DFT results

formula	symmetry	system	theory	V/N [Å^3/atom]	experiment
Cd2Sn2SSe3	P3m1	-	DFT (r2SCAN)	32	-
KCd2InSe2S2	Fmm2	-	DFT (r2SCAN)	29	-
cubic indium nitride	-	-1.2% (001) biaxial strain	DFT (r2SCAN)	16	unstrained InN (P63mc): volume 15.39 Å³/atom (diffraction)
ordered Mg0.5Zn0.5O	C2/m	uniaxial strain ∥ [010]: -1%	DFT (LDA)	9	-
YTiNO2	I2_12_12_1	-	DFT (r2SCAN)	11	-
Ti3Ru	Pm-3n	-	DFT (r2SCAN)	16	-
CdHg3Te2Se2	C2	-	DFT (r2SCAN)	32	-
CsKBrI	R3m	-	DFT (r2SCAN)	47	-